Computed values

| crystal | space group | system | method | result | observed |
|---|---|---|---|---|---|
| dyscrasite (Ag3Sb) | Pmm2, orthorhombic | under uniaxial strain of -1.6% in the [100] direction | DFT-PBEsol | calculated energy band gap 0.00 eV | unstrained Ag3Sb (phase not stated): band gap = 0 eV (metallic, no gap) |
| SnGe2TiO8 | Cmm2, orthorhombic | - | rigid-ion Morse (force field) | minimum optical phonon frequency ω_min at the Γ point (imaginary modes negative) 179.7 cm⁻¹ | - |
| berlinite (aluminium orthophosphate) | P3121, trigonal | - | DFT-PBEsol | average volume per atom 13.2 Å3/atom | volume = 12.88 Å³/atom (298 K, diffraction) |
| Zn3SeTe2 | P3m1, trigonal | - | SevenNet-0 (machine-learned potential) | C44 14.86 GPa; Poisson's ratio (Voigt–Reuss–Hill average) 0.337; vL (polycrystal) 3.574 km s⁻¹; transverse sound velocity vt of the polycrystalline aggregate 1.771 km s⁻¹; ΘD (elastic) 195.9 K | - |